Simulation summary

Crystal  Space group  System  Functional  Remark  Result  experiment
Ba2C2Te  C2/m  -  MACE-MPA-0 (machine-learned potential)  doubtful: it relaxed to a cell whose proportions differ from the given one's by over 8%  E_f -0.7 eV per atom  -
Ba3As2P4N8O6  P-1  -  SCAN  doubtful: it includes the strain energy of another functional's geometry  enthalpy of mixing ΔH_mix from the P-3 end members Ba3P6N8O6 and Ba3As6N8O6 -0.464 meV/atom  -
Si3As4  P-43m  -  hybrid DFT (HSE06)  -  computed lowest direct band-gap energy E_dir 1.060 eV  -
CdCaO2  P3121  -  DFT-PBEsol  doubtful  orientationally averaged effective hole mass (harmonic average) 3.163 m₀  -
Hf2Pt2AlSb  I-42d  -  DFT (r2SCAN)  -  a-axis lattice constant 6.267 Å; c-axis length 12.53 Å; calculated density 12.09 g/cm^3; mean nearest-neighbor separation 2.667 Å  -
CdCu2GeSe3Te  Cm  +1% uniaxial deformation along [010]  DFT (r2SCAN)  without LO-TO splitting  maximum zone-center phonon frequency (no LO-TO splitting) 253 cm⁻¹  -
Ir3Si2  P-3m1  -  WC  -  computed band gap Eg 0.0 eV  -
Ga2BP3  Imm2  -  ωB97X  -  computed band gap Eg 6.2 eV  -
zinc-blende ZnS  F-43m  +1% uniaxial deformation along [110]  PET-MAD-S 1.6 (machine-learned potential)  -  strain energy 0.447 meV/atom; longitudinal stress in uniaxial tension (+) or compression (−) 0.826 GPa  -
PtVGe  P21/m  +4.5% (100) biaxial strain  DFT-PBEsol  -  lowest zone-centre optic mode frequency (negative when imaginary) 75.90 cm⁻¹  -
BaPtH2  R-3m  -  DSH  -  computed lowest direct band-gap energy E_dir 2.467 eV  -
InZnBa4  P4/mmm  using the Sr4ZnIn cell parameters  hybrid DFT (HSE06)  -  DOS within ~0.2 eV of EF 0.515 states/eV per atom  -
AlBN2  Cm  +1.5% biaxial strain in the (001) plane  r2SCAN+rVV10  -  lowest zone-centre optic mode frequency (negative when imaginary) 252.9 cm⁻¹; isotropic average of the lattice thermal conductivity tensor at 300 K 195.1 W/(m·K); direction-averaged lattice contribution to the thermal conductivity at 300 K with every element isotopically pure 201.4 W/(m·K)  -
tetragonal YC2  I4/mmm  -2% biaxial strain in the (001) plane  DFT-PBEsol  without LO-TO splitting  maximum zone-center phonon frequency (no LO-TO splitting) 1637 cm⁻¹  -
Ga4ZnAs4S  R3m  -  PET-OMAD-S (machine-learned potential)  -  E_f -0.4 eV per atom  -
CaCdSi2N4  I-4  -  SevenNet-0 (machine-learned potential)  -  lowest zone-centre optic mode frequency (negative when imaginary) 121.3 cm⁻¹  -
NiFe2Nb  P4/mmm  at 2.5 gigapascals  DFT (r2SCAN)  -  lowest zone-centre optic mode frequency (negative when imaginary) 177.2 cm⁻¹  -
GaCdPdBa  R3m  -  DFT-PBEsol  -  lowest zone-centre optic mode frequency (negative when imaginary) 64.78 cm⁻¹  -
double perovskite TaScBa2O6  Fm-3m  -  PBEsol+SOC  -  computed band gap Eg 3.0 eV  band gap = 4.66 eV (powder, diffuse reflectance)
lead iodide  Cmc21  -  r2SCAN+rVV10  -  volume 42 Å³/atom  PbI2 (R-3m): volume = 41.84 Å³/atom (diffraction)
Ti6GaSn2  P-62m  -  OFR2  -  volume 18 Å³/atom  -
ordered Al0.8Ga0.2  I4/m  -  DFT (LDA)  -  volume 16 Å³/atom  -
ordered SnGe1.5Si0.5N4  R3m  +1.5% uniaxial deformation along [0001]  hybrid DFT (HSE06)  -  computed lowest direct band-gap energy E_dir 2.611 eV  -
Fe2CoPb  F-43m  -  BEEF-vdW  -  volume 15 Å³/atom  -
Al2Pt3PdZr2  P3m1  -  DFT (r2SCAN)  -  resistivity ρ at 300 K 31 μΩ-cm  -
TiKF2Cl2  P4/mmm  -  r2SCAN+SOC  -  DOS within ~0.4 eV of EF 0.359 states/eV per atom; largest single-site spin moment (m_max) 0.903 Bohr magnetons; largest orbital moment magnitude on any atom 0.027 Bohr magnetons  -
ZnPt2ScLa  I-4m2  -  BEEF-vdW  -  DOS within ~0.2 eV of EF 0.774 states/eV per atom  -
BeCN2  I-42d  -  evGW0@PBEsol  -  computed lowest direct band-gap energy E_dir 7.053 eV  -
Cu2Ag2Li  Cmcm  -  PET-MAD-S 1.6 (machine-learned potential)  -  volume 14 Å³/atom  -
ZnMgRbBO3Br2  R3  -  SevenNet-l3i5 (machine-learned potential)  -  elastic stiffness constant C44 5.42 GPa; ν_VRH 0.299; longitudinal sound speed in the polycrystalline material 3.548 km/s; aggregate shear-wave velocity VS 1.899 km/s; elastic-constant Debye temperature TD 216.4 K  -
Pb3Sn2Se2Te3  R3m  -0.8% uniaxial deformation along [1-100]  rSCAN  -  computed band gap Eg 0.4 eV  -
Be2Sn2P3Bi  C2  -  hybrid DFT (HSE06)  -  calculated density 5.267 g/cm^3; mean nearest-neighbor separation 2.315 Å; a-axis lattice constant 12.47 Å; b lattice parameter 5.600 Å; c-axis length 5.599 Å; angle between the a and c axes of the conventional cell 116.0 °  -